WMoSc₂Mg₂O₈ (No. 12), P = 5 GPa by r2SCAN+D3(BJ)-ATM (remark: not the ground state) → largest spin moment on one atom 1.501 μB
disodium tellurite (No. 150) by DFT-PBEsol → hole mass (harmonic mean over directions) 4.017 m_e
InAlY₂O₆ (No. 8), (100)-plane biaxial strain: -2% by DFT-HSE06 → computed smallest direct gap 4.546 eV, energy relative to the unstrained cell 9.365 meV/atom, mean in-plane stress, positive in tension -6.009 GPa
InAuNi (No. 74), +1% uniaxial deformation along [010] by BLYP → density of states within about 0.2 eV of the Fermi level 0.373 states/eV per atom, energy relative to the unstrained cell 0.321 meV/atom, uniaxial stress, positive in tension 0.551 GPa
ordered Sn₀.₃₇₅Si₀.₆₂₅ (No. 215) by DFT-PBEsol → elastic constant C44 51.61 GPa, Poisson's ratio (Hill average) 0.246, Vickers hardness (empirical estimate) 6.309 GPa, longitudinal speed of sound in a polycrystal 5.486 km/s, transverse speed of sound in a polycrystal 3.185 km/s, elastic Debye temperature 359.7 K
BN (Fmm2), +5.4% shear strain between [001] and [010] by BEEF-vdW (remark: doubtful: it relaxed to a cell whose proportions differ from the given one's by over 8%; without LO-TO splitting) → highest zone-center phonon frequency 1333 cm-1; vs experimental value: unstrained BN (hexagonal, AA' stacking, P63/mmc): highest zone-centre phonon = 1367 cm⁻¹ (infrared spectroscopy)
SnMg₃Se₄ (No. 121) by DFT-PBEsol (remark: without LO-TO splitting) → highest zone-center phonon frequency 281 cm-1
Cr₃Sr₂As₂O₂ (No. 119), P = 8 GPa by MACE-MPA-0 (machine-learned potential) (remark: without LO-TO splitting) → highest zone-center phonon frequency 556 cm-1
GeHf₂SiSb₂ (No. 115), in the GeNb₂SiSb₂ lattice by DFT-PBEsol → resistivity from phonons at 300 K (in the basal plane) 10.99 μΩ cm, resistivity from phonons at 300 K (along c) 37.23 μΩ cm, electron-phonon coupling constant λ 0.262, electrons' mean free path at 300 K 12.81 nm
Ga₂AlAg₃Se₆ (No. 157) by DFT-r2SCAN → mean electron effective mass 0.09 m_e
CuMgP (No. 216) by PBEsol+D3(BJ) → elastic constant C44 49.86 GPa, Poisson's ratio (Hill average) 0.293, longitudinal speed of sound in a polycrystal 6.133 km/s, transverse speed of sound in a polycrystal 3.320 km/s, elastic Debye temperature 443.5 K
W₄Zn₃CdO₁₆ (No. 3) by DFT-r2SCAN → mean distance from the Cd site to its 6 nearest neighbours 2.233 Å